Simulation summary

We ran DFT (PBE) on ordered SrTe0.5Se0.5 (space group P4/mmm) and found that its bulk modulus B is 37 GPa.
When a (110)-oriented surface of caesium hexafluorogermanate (Cs2GeF6) (space group Fm-3m) (9.7 Å slab) is calculated with MS2, the VBM depth below vacuum is 8.26 eV.
When a (110)-oriented alpha-molybdenum monoboride surface (4.4 Å slab) is calculated with DFT (r2SCAN), the E_vac − E_F is 4.69 eV.
We ran rigid-ion Morse (force field) on Ba6SnSiO10 (space group I-42m) (remark: doubtful: the cell and its end members may not have kept one structure) and found that its mixing enthalpy with respect to I4/mcm Ba3SiO5 and I4/mcm Ba3SnO5 is 18.08 meV atom⁻¹.
When MoSnV2O8 (space group Immm) is calculated with DFT (PBEsol), the volumetric mass density is 5.722 g/cm³, the average nearest-neighbor distance is 1.951 angstrom, the a is 6.089 angstrom, the b-axis lattice constant is 6.500 angstrom, the c is 6.519 angstrom and the average distance between V and its 6 nearest neighbours is 1.952 angstrom.
We ran HSE06@PBE on a (100)-oriented surface of hafnium(IV) oxide (HfO2) (space group P4_2/nmc) (5.4 Å slab) and found that its calculated lowest direct bandgap is 4.290 eV. Experiment gives bulk HfO2 (monoclinic, P21/c) a smallest direct gap of 5.61 eV (powder, 300 K, diffuse reflectance).
We ran DFT (PBEsol) on a (100)-oriented GeSiN2O surface (space group P2_1) (9.6 Å slab) and found that its VBM depth below vacuum is 6.80 eV.
We ran r2SCAN+D3(BJ) on a substitutional S impurity at the N site (site 4 of 4) in α-trisilicon tetranitride (1 out of 16) and found that its cell spin magnetic moment is 0.922 μ_B and its largest local spin magnetic moment μ_spin is 0.071 μ_B.
We ran DFT (r2SCAN) on ordered In0.75Al0.25As0.625P0.125Sb0.25 (space group Imm2) and found that its formation energy is -0.37 eV atom⁻¹.
We ran DFT (PBE) on a two-dimensional (2D) nanosheet of tungsten(IV) sulfide (WS2) and found that its CBM depth below vacuum is 3.91 eV.
We ran DFT (LDA) on α-Ga2O3 (space group R-3c) and found that its calculated lowest direct bandgap is 2.537 eV. In experiments on it, the smallest direct gap is 5.32 eV (corundum).
When a two-dimensional (2D) nanosheet of SnSSe (space group Cm) (2-layer) is calculated with PBE+rVV10L, the directionally averaged hole effective mass (harmonic mean) is 0.363 m0.